Computed values

As2 Ga2 In1 P1 (Cm) by DD-r²SCANH+SOC => calculated E_gap 0.71 eV
Cs1 H2 K1 O2 (P1) by HSE06 hybrid DFT => calculated E_gap 4.97 eV
GaSi5 (P-6m2) by HSE06 hybrid DFT => calculated E_gap 0.00 eV
epsilon1-Cu3Ge, ε_biax = +1.5% in the (001) plane, all other strains zero by r2SCAN meta-GGA => calculated E_gap 0.00 eV
Al1 O3 Y1 (Pnma), under uniaxial strain of +2.4% in the [100] direction by DD-r²SCANH => calculated E_gap 8.64 eV
N3 W1 Y1 (Pm), ε_biax = +2.4% in the (001) plane, all other strains zero by B1WC => calculated E_gap 2.15 eV
NBrCl (P-1), +1.6% biaxial strain in the (100) plane by ωB97X => calculated E_gap 8.17 eV
Be1 Cd2 Te5 Zn2 (Imm2) by r2SCAN meta-GGA => calculated E_gap 1.66 eV
rock-salt SnTe (Fm-3m) by vdW-DF3-opt1 => calculated E_gap 0.00 eV [observed: band gap = 0.2 eV]
Ge8 Si1 Sn3 (P3m1) by MS-PBEl => calculated E_gap 0.00 eV
Ba1 Ge1 O6 Te1 (P-6c2) by evGW0@r²SCAN => calculated E_gap 6.01 eV
Ge1 Si2 W6 (P-62m), cell parameters taken from Ti6GeSi2 by HSE06 hybrid DFT => calculated E_gap 0.00 eV
CrTe2 (Cmcm) by DFT-LDA => calculated E_gap 0.00 eV
Cl4 O1 Rh4 S3 (P3m1) by rVV10 => calculated E_gap 0.86 eV
Al3 As4 B3 Sb2 (P3m1), (0001)-plane biaxial strain: +0.75% by HSE06 hybrid DFT => calculated E_gap 0.00 eV
LuInO2F2 (Pc) by r2SCAN meta-GGA => calculated E_gap 2.72 eV
In3 Mg1 (I4/mmm) by HSE06 hybrid DFT => calculated E_gap 0.00 eV
I1 O3 Rb1 (Pmn21), cell parameters taken from CsIO3 by GW (G0W0@r²SCAN) => calculated E_gap 4.70 eV [observed: unstrained I1 O3 Rb1 (R3m): band gap = 4.0 eV (powder)]
Ba3SSe2 (Immm) by DFT (PBEsol) => calculated E_gap 1.87 eV
BaCdF4 (Cmcm) by HSE06 hybrid DFT => calculated E_gap 5.79 eV
triclinic Mg2V2O7, (010)-plane biaxial strain: -2% by HSE06 hybrid DFT => calculated E_gap 4.29 eV
CdHg3SeTe3 (R3m) by HSE06 hybrid DFT => calculated E_gap 0.25 eV
Cd1 Sn1 Te2 (P3m1), (0001)-plane biaxial strain: -1.5% by DFT-LDA => calculated E_gap 0.00 eV
BaSnO3 (C2/m) by r2SCAN meta-GGA => calculated E_gap 2.84 eV [observed: BaSnO3 (perovskite, Pm-3m): band gap = 3.1 eV]